First-principles data

When Nb5B6 (#65) (+1.5% [010] uniaxial strain) is calculated with GGA-PBEsol, the mean density of states in a window of roughly ±0.4 eV centred on EF is 0.294 states/eV per atom, the E_strained − E_unstrained is 3.491 meV per atom and the σ (uniaxial, tension positive) is 7.075 GPa.
We ran r2SCAN meta-GGA on La2Cu2O5 (#84) and found that its volume per atom is 14 Å³/atom. Experimentally, La2Cu2O5 (Pbam) has a volume of 12.52 Å³/atom (296 K, diffraction).
We ran GGA-PBEsol on Co2Pd2Cu3 (#44) (+1% [100] uniaxial strain) and found that its total magnetic moment per atom is 0.6 μB per atom.
When Co5Pd2 (C2/m) is calculated with EAM (force field), the shear modulus (VRH average) is 55.14 GPa, the E_Hill is 149.9 GPa, the VRH Poisson's ratio is 0.359, the polycrystalline longitudinal sound velocity is 5.085 km s⁻¹, the S-wave velocity of the polycrystalline material is 2.383 km s⁻¹ and the Debye temperature (elastic) is 345.1 K.
When MnNi3S4 (P-43m) is calculated with r2SCAN meta-GGA, the bulk modulus B is 75 GPa.
When ordered BaZn0.5Cd0.5 (#44) is calculated with r2SCAN+SOC (remark: doubtful: it includes the strain energy of another functional's geometry), the ΔEf is -0.2 eV atom⁻¹.
When Sc4RhCo3 (#123) is calculated with SevenNet-l3i5 (machine-learned potential), the volume per atom is 16 Å³/atom.
When La2YSbP (#26) is calculated with r2SCAN meta-GGA, the mean density of states in a window of roughly ±0.2 eV centred on EF is 0.878 states/eV per atom.
We ran r2SCAN+SOC on ordered TaW0.5Mo2.5 (#139) and found that its mean density of states in a window of roughly ±0.2 eV centred on EF is 0.471 states/eV per atom.
We ran GGA-PBEsol on Co4Cu3 (#139) (-1% [100] uniaxial strain) and found that its volume per atom is 11 Å³/atom.
When Al4NP2As (#25) is calculated with DFT-LDA (remark: doubtful), the hole conductivity effective mass (directional harmonic mean) is 0.370 mₑ.
When BeHgPbSe4 (#82) is calculated with r2SCAN meta-GGA, the ΔEf is -0.4 eV atom⁻¹.
We ran DD-PBE0 on 8H-silicon carbide (-2.4% isotropic strain within the (11-20) plane) and found that its theoretical E_gap is 2.4 eV. Measurements on unstrained SiC (8H, P63mc) find a band gap of 2.86 eV (indirect, exciton gap).
We ran r2SCAN meta-GGA on PtCuPTe2 (Cmc21) and found that its theoretical density is 8.374 g cm⁻³, its mean nearest-neighbour distance is 2.486 Å, its unit-cell parameter a is 3.987 Å, its b is 17.34 Å, its length of lattice vector c is 6.252 Å and its mean Te-site bond distance (CN = 4) is 2.581 Å.
We ran HSE06 hybrid DFT on TaVSi (#129) and found that its theoretical E_gap is 0.0 eV.
When BaCaPb (#62) (-1.5% isotropic strain within the (100) plane) is calculated with r2SCAN meta-GGA, the theoretical direct band gap is 0.499 eV.
We ran r2SCAN meta-GGA on alpha-vanadium pentoxide and found that its volume per atom is 13 Å³/atom. In experiments on it, the volume is 12.80 Å³/atom (292 K, diffraction).
When Ir5Ni3 (#119) (-0.8% isotropic strain within the (001) plane) is calculated with HISS+SOC, the mean density of states in a window of roughly ±0.2 eV centred on EF is 0.811 states/eV per atom.
We ran r2SCAN meta-GGA on Ba2Cu2PAs (#187) (+1.5% isotropic strain within the (10-10) plane) and found that its length of lattice vector c is 9.355 Å, its theoretical density is 5.675 g cm⁻³, its mean nearest-neighbour distance is 2.747 Å, its minimum first-shell distance around P is 2.429 Å, its longest P bond length in the first coordination shell is 2.494 Å and its lattice strain perpendicular to the (10-10) planes is -0.859 %.
We ran TASK on Mg5CoS6 (C2/m) (remark: doubtful: the run may have ended in a false, metastable or unconverged electronic or spin state) and found that its theoretical E_gap is 0.0 eV.
When LaInS2 (R-3m) (at 1 GPa) is calculated with GGA-PBEsol, the volume per atom is 27 Å³/atom.
When Ti10PdPt (#12) is calculated with EAM (force field), the volume per atom is 17 Å³/atom.
We ran TM on Mn5Au7 (#12) (remark: doubtful: it includes the strain energy of another functional's geometry) and found that its ΔEf is 0.0 eV atom⁻¹.
When MgCd4O5 (I4/m) (+2% uniaxial strain along [100], other dimensions held) is calculated with MACE-MPA-0 (machine-learned potential), the E_strained − E_unstrained is 2.685 meV per atom and the σ (uniaxial, tension positive) is 3.212 GPa.
When Ti6Co4Si3Ge3 (#38) is calculated with SevenNet-0 (machine-learned potential), the bulk modulus B is 155 GPa.
We ran r2SCAN+SOC on Ba2Zn2Ge (#15) (remark: doubtful) and found that its mean density of states in a window of roughly ±0.2 eV centred on EF is 0.639 states/eV per atom.
We ran Stillinger-Weber (force field) on ordered HgSe0.8Te0.2 (#156) (-1.5% [0001] uniaxial strain) and found that its E_strained − E_unstrained is 1.144 meV per atom and its σ (uniaxial, tension positive) is -0.826 GPa.
We ran GGA-PBEsol on LiLaPd (#189) and found that its volume per atom is 22 Å³/atom.
When CaPbTl2Se2I2 (#160) (lattice fixed to that of CaPbTl2Se2Br2) is calculated with r2SCAN+rVV10, the mean nearest-neighbour distance is 3.030 Å and the mean I-site bond distance (CN = 3) is 3.221 Å.
We ran PBEsol+D3 on In2Ga3Al3N8 (#156) and found that its theoretical E_gap is 1.1 eV.
We ran GGA-PBEsol on Sr3SiO (#62) (-1.2% isotropic strain within the (001) plane) (remark: doubtful: the gap is so narrow that the bands may be inverted) and found that its me* is 0.09 mₑ.
We ran AM05 on CuGa2PS2 (#119) (+4.5% [001] uniaxial strain) and found that its volume per atom is 19 Å³/atom.